First-principles data

[SevenNet-0+D3(BJ) (machine-learned potential)] Bi3SbSeTe5 (Cm): atomic volume = 32.1 Å^3/atom
[r²SCAN] rock-salt PSc (Fm-3m): atomic volume = 18.9 Å^3/atom [experiment: volume = 18.74 Å³/atom (diffraction)]
[r²SCAN] CdZn3O4 (P-4m2): atomic volume = 12.8 Å^3/atom
[LDA] 1T-HfSe2 (P-3m1), -0.8% uniaxial strain along [1-100]: atomic volume = 23.0 Å^3/atom
[HSE06] Ge3MoSiW (Cm), +0.5% uniaxial strain along [100]: atomic volume = 14.5 Å^3/atom
[r²SCAN] Hg4SeTe3 (R3m): atomic volume = 34.0 Å^3/atom
[PBEsol] Be3CdSe2Te2 (R3m): atomic volume = 22.1 Å^3/atom
[r²SCAN] cadmium mercury zinc selenide (Cd2Hg2ZnSe5) (Cm): atomic volume = 27.8 Å^3/atom